First-principles data

| crystal | symmetry | case | method | result | observed |
|---|---|---|---|---|---|
| KZnSb | P63/mmc | - | HSE06 hybrid DFT | calculated Eg (direct) 1.42 eV | - |
| cubic PtSbAs | P213 | - | r2SCAN meta-GGA | modulus of rigidity (G) 82 GPa; Young modulus 204 GPa | - |
| monoclinic LaSBr (lanthanum sulfide bromide) | P21/c | - | r²SCAN+D4 | net magnetic moment μ 0.0 μB/atom | - |
| monoclinic AlTaO4 (aluminium tantalate) | P2/c | - | DFT (PBE) | mean atomic volume 10 Å3/atom | AlTaO4 (C2/m): volume 11.73 Å³/atom (diffraction) |
| tetragonal NdCu2Ga6 intermetallic | P4/mmm | - | r2SCAN meta-GGA | mass density 7.35 g/cc; energy above the lowest-energy combination of other phases 153 meV/atom; N(EF) 0.30 per eV per atom | - |
| tetragonal barium chromium phosphide (BaCr2P2) | I4/mmm | - | DFT (PBE) | mean atomic volume 19 Å3/atom | - |
| B2 VRu | - | no spin | r2SCAN meta-GGA | bulk elastic modulus 272 GPa | - |
| trigonal lithium manganese chromium fluoride (LiMnCrF6) | P-31c | - | r²SCAN+U | net magnetic moment μ 0.2 μB/atom | LiMnCrF6 (phase not stated): saturation moment per atom 0.456 μB (4.2 K) |
| orthorhombic TlSO2Br | Pmmn | - | HSE06 hybrid DFT | calculated energy band gap 2.6 eV | - |
| hexagonal FeB3O6 | P63/m | - | r²SCAN+U | mean atomic volume 11 Å3/atom | - |
| orthorhombic cesium thallium telluride (CsTlTe) | Pnma | - | DFT (PBE) | net magnetic moment μ 0.0 μB/atom | - |
| hexagonal Cs3OI | P63/mmc | - | r²SCAN+rVV10 | mass density 4.62 g/cc; energy above the lowest-energy combination of other phases -63 meV/atom; cohesive energy Ec 2.83 eV per atom | - |
| tetragonal nickel iron fluoride (NiFeF6) | P4/mmm | - | r²SCAN+U | mean atomic volume 14 Å3/atom | - |
| monoclinic cerium mercury fluoride (CeHgF6) | P21/m | no spin | r2SCAN meta-GGA | formation energy per atom -3.1 eV per atom | - |
| Li6Mn4O7 | R3 | - | r2SCAN meta-GGA | mass density 3.49 g/cc; energy above the lowest-energy combination of other phases 50 meV/atom; cohesive energy Ec 4.40 eV per atom | - |
| orthorhombic barium copper sulfide (BaCu2S2) | Pnma | - | an optimally tuned hybrid (PBE-based) | tuned fraction of short-range exact exchange 26.3 %; ⟨r²⟩ − ⟨r⟩² of the Wannier function used for tuning 0.69 Å² | - |
| tetragonal Li2CN2 (lithium carbodiimide) | I4/mmm | - | r²SCAN+rVV10 | mean atomic volume 12 Å3/atom | volume 11.78 Å³/atom (diffraction) |
| CaMnO3 | R-3 | - | r2SCAN meta-GGA | formation energy per atom -2.6 eV per atom | CaMnO3 (Pnma): formation enthalpy -1238 kJ/mol (powder) |
| hexagonal lanthanum nickel boride (LaNi3B2) | P6/mmm | - | r2SCAN meta-GGA | mean atomic volume 12 Å3/atom | - |
| monoclinic Hg2P2Se6 | C2/c | gap: HSE06, wavelength: 589, thickness: 500 | r²SCAN+rVV10 with independent particles and HSE06's gap | polarization anisotropy of the absorption onset 0.27 eV; abs. coeff. (589 nm) 1.19 per μm; theoretical maximum solar cell efficiency for a film 500 nm thick 20.6 %; IPA optical dielectric constant 8.44 | - |
| LuOs2B2 | Fddd | - | r2SCAN meta-GGA | bulk elastic modulus 215 GPa | - |
| monoclinic Rb2Na3IO6 | C2/m | - | r²SCAN+rVV10 | modulus of rigidity (G) 32 GPa; Young modulus 82 GPa | - |
| cubic KRhHg3 intermetallic | Pm-3m | - | DFT (PBE) | mass density 8.19 g/cc; energy above the lowest-energy combination of other phases 21 meV/atom; cohesive energy Ec 1.60 eV per atom; N(EF) 0.29 per eV per atom | - |
| VCoB2 | Pnma | - | r2SCAN meta-GGA | modulus of rigidity (G) 163 GPa; Young modulus 411 GPa | - |
| W2O5 | C2/c | - | r²SCAN+U | net magnetic moment μ 0.0 μB/atom | - |
| tetragonal lithium chromium hydride (LiCrH2) | P4/mmm | - | r2SCAN meta-GGA | mass density 2.64 g/cc; cohesive energy Ec 2.46 eV per atom; N(EF) 0.32 per eV per atom | - |
| orthorhombic Ca2Y2SiS3 | Pmmn | - | r2SCAN meta-GGA | net magnetic moment μ 0.0 μB/atom | - |
| NH4F | P63mc | - | HSE06 hybrid DFT | mean atomic volume 10 Å3/atom | volume 10.17 Å³/atom (diffraction) |
| triclinic Pb5Ta2O8I4 | P1 | - | r²SCAN+rVV10 | net magnetic moment μ 0.0 μB/atom | - |
| hexagonal sodium barium antimonide (NaBaSb) | P-62m | - | HSE06 hybrid DFT | calculated Eg (direct) 1.37 eV | - |
| Y2PuRu | P4/mmm | - | DFT (PBE) | formation energy per atom -0.1 eV per atom | - |
| Mn4PbSb3 | Cmcm | - | r2SCAN meta-GGA | formation energy per atom -0.1 eV per atom | - |